DFT results

| formula | space group | system | method | result | measured |
|---|---|---|---|---|---|
| Co16Nb15TiGe12Si4(13-41) surface | #160 | NM calculation | r2SCAN | surface energy 2.78 J/m^2 | - |
| Co3P2O8 | #64 | - | HSE06 | highest magnetic moment on any atom 2.65 μB; μ_0M 0.00 T; ferromagnetic stabilization energy relative to the lowest competing magnetic order -3 meV per magnetic atom | Co3P2O8 (P21/c): ordered moment 3.49 μB (single crystal, for Co, 4.2 K, single-crystal neutron diffraction) |
| WHf3C4(010) surface | #65 | - | r2SCAN | surface energy 1.77 J/m^2 | - |
| ZnB2O4 | #82 | - | HSE06 | calculated minimum vertical gap between the valence and conduction bands 7.32 eV; D_calc 4.32 g/cm³; decomposition energy ΔE_d (compound minus competing phases) 50 meV atom⁻¹ | ZnB2O4 (phase not stated): density 4.2 g/cm³ (single crystal) |